tetragonal TlCsClI in P4mm, Se_Cl center, x_Se = 25% by HSE06@PBE -> calculated largest spacing between adjacent energy levels near the Fermi level 1.976 eV, calculated electronic gap between occupied and empty levels 0.741 eV, total magnetization of the cell 1 Bohr magnetons, max. atomic spin moment m_s 0.201 Bohr magnetons
trigonal ZnMnS2 in P3m1, (11-20) surface, film 3.8 angstroms in thickness by GGA-PBEsol (remark: not the ground state) -> magnetic moment per atom 1.25 μ_B/atom
Cr2Tl in I4/mmm, (100) surface, 7.6 Å film by GGA-PBE (remark: doubtful: it includes the strain energy of another functional's geometry) -> surface energy γ 1.12 J/m²
Rb2PtC2 in P-3m1 by GGA-PBEsol -> calculated bandgap 1.06 eV
tetragonal SnCa2Ge2 in P4/mbm, Sn_Ca[0] center, 30 atoms per supercell, pure elements as reference by GGA-PBEsol -> formation energy E_f 2.07 eV
tetragonal ordered GaSb0.5As0.25P0.25 in P-42m by LAK -> average electron effective mass 0.04 mₑ
c-BN, (110) surface, film 7.7 angstroms in thickness by GGA-PBEsol -> CBM depth below vacuum 4.25 eV [observed: BN (cubic, F-43m): electron affinity -0.3 eV]
L12 ZrIr3 in Pm-3m, (111) surface, 4.6 Å film by r²SCAN -> average DOS within approximately ±0.2 eV of the Fermi level 0.649 states/eV per atom
trigonal Al2InN2P in P3m1 by GGA-PBEsol -> average DOS within approximately ±0.2 eV of the Fermi level 0.083 states/eV per atom, G_VRH 50.03 GPa, polycrystalline Young's modulus (Hill) 132.2 GPa, elastic tensor component C11 189.0 GPa, elastic tensor component C12 86.15 GPa, elastic tensor component C13 78.00 GPa
Si in C2/m, (001) surface, 17.4 Å film, hydrogen-capped by GGA-PBE -> CBM depth below vacuum 4.08 eV
chalcopyrite MgSiN2 in I-42d, (110) surface, 4.9 Å film by MACE-MPA-0+D3(BJ) (machine-learned potential) -> surface energy γ 2.66 J/m²
GaCsS2-mC16 in C2/c, V_Ga[0] center, 32-site supercell by GGA-PBEsol -> total magnetization of the cell 1 Bohr magnetons, max. atomic spin moment m_s 0.244 Bohr magnetons
monoclinic PtHfSSe3 in Pm, 2D sheet, 2 ML by PBE+D3(BJ) (remark: doubtful) -> E_vac − E_VBM 5.19 eV
tetragonal TaVC2 in P4/mmm, (110) surface, film 6.5 angstroms in thickness by GGA-PBE -> workfunction 3.76 eV
GaBiSb6Se4Te8, sheet by GGA-PBEsol (remark: doubtful) -> E_vac − E_VBM 5.01 eV
wurtzite MgSe in P6_3mc, (11-20) surface, film 8.4 angstroms in thickness by HSE06@PBE -> calculated bandgap 3.80 eV [observed: bulk MgSe (zinc blende, F-43m): band gap 4.05 eV (300 K)]
hexagonal GeTe in P6_3/mmc by GGA-PBE -> calculated bandgap 0.00 eV [observed: GeTe (R3m): optical gap 0.8 eV (crystalline, approximate absorption edge, probably Burstein-shifted above the true gap)]
rhombohedral AlGaO3 in R-3 by HSE06@PBE -> calculated direct band gap 5.962 eV [observed: AlGaO3 (alloy, R-3c): band gap 6.45 eV (film, XPS energy-loss onset)]
MnP-type NiSi in Pnma, Ge_Si center, 1 of 16 replaced by r²SCAN+rVV10 (remark: doubtful: it includes the strain energy of another functional's geometry) -> energy of substitution 0.50 eV
monoclinic Hf3SrBa2O9 in P2/m, V_Hf[0] center (site 1 of 2), 30-site supercell by GGA-PBEsol (remark: doubtful) -> total magnetization of the cell 3.998 Bohr magnetons
PtSeTe in P3m1, (11-20) surface, 11.8 Å film by GGA-PBE (remark: doubtful: it includes the strain energy of another functional's geometry) -> surface energy γ 0.81 J/m²
trigonal Ti3GaBe2 in P-3m1, Be_Ti[0] center (next to 6 Be, 2 Ga and 6 Ti), 36 atoms per supercell, pure elements as reference by r²SCAN -> formation energy E_f 0.50 eV
Mg3Ni20B6 in Fm-3m, Pt substituting for Ni (14-fold site), 1 in 20 by RPBE (remark: doubtful) -> average DOS within approximately ±0.4 eV of the Fermi level 0.739 states/eV per atom
orthorhombic ZnSiN2 in Pna2_1 by HSE06@PBE -> calculated bandgap 4.98 eV